Simulation summary

Ga$_{2}$TeSe$_{2}$ (Cc, no. 9)
functional: DFT-HSE06
calculated band gap: 1.33 eV

Zr$_{2}$TaNb$_{2}$Mn$_{6}$Fe$_{2}$Al$_{2}$ (I$\bar{4}$, no. 82), (1 2 1) surface plane
functional: DFT-r2SCAN
surface energy: 2.31 J/m²

Ba$_{2}$Ta$_{4}$Se$_{3}$S$_{5}$ (Pm, no. 6)
functional: r2SCAN+rVV10
volume: 22.7 Å³ per atom

Sr3CrF8 (Pmmm)
functional: r2SCAN+U
largest atomic moment: 3.35 μB
magnetisation: 0.00 T
lead of parallel spins over the best other order: -2 meV per magnetic atom

LaPd$_{6}$Si$_{3}$ (P6$_{3}$mc, no. 186)
functional: DFT-r2SCAN
volume: 17.5 Å³ per atom

CuCrF$_{8}$ (Cmcm, no. 63)
functional: r2SCAN+U+rVV10
remark: the magnetic order is undecided
largest atomic moment: 1.15 μB
magnetisation: 0.09 T
lead of parallel spins over the best other order: -70.7 meV per magnetic atom

Mn$_{3}$PtSi$_{4}$ (R3, no. 146)
functional: DFT-r2SCAN
density: 7.83 g/cm³
energy above competing phases: 94 meV/atom
cohesive energy: 4.59 eV/atom
states at Fermi level: 0.61 per eV per atom

monoclinic GeAs
functional: DFT-HSE06
calculated least direct gap: 0.95 eV
measured: band gap = 0.8 eV (monoclinic layered, single crystal, 77 K, scanning tunnelling spectroscopy)